Crystal  Symmetry  System  Method  Remark  Work function Φ [eV]  lab value
monoclinic Ti2SiGe3  C2, monoclinic  (100)-oriented surface, 6.4 Å thick film  DFT-r2SCAN  -  4.3  -
θ-Al2Cu  I4/mcm, tetragonal  (101)-oriented surface, 5.7 Å thick film  PBE+D4  -  4.5  -
CoFe  -  film with its surfaces parallel to the (100) planes, ~8 Å thick, outermost Fe replaced by Pt  DFT (LDA)  -  5.1  -
hexagonal TiNbN2  P-6m2, hexagonal  (11-20)-oriented surface, 7.3 Å thick film  DFT-PBE  -  3.5  -
GaSe  -  Si dopant on a Ga site in a sheet, substituted fraction x = 1/18  DFT-PBE  doubtful  3.9  -
SnZrTeSSe2  -  2D sheet  optB88-vdW  doubtful  5.6  -
monoclinic MoTe2  P21/m, monoclinic  2D sheet, N = 2 layers  DFT (LDA)  -  4.7  MoTe2 (1T' (monoclinic), P21/m): work function 4.5 eV (film, UPS)
VO2  -  (100) film, about 11 Å thick  DFT-PBE  -  5.6  -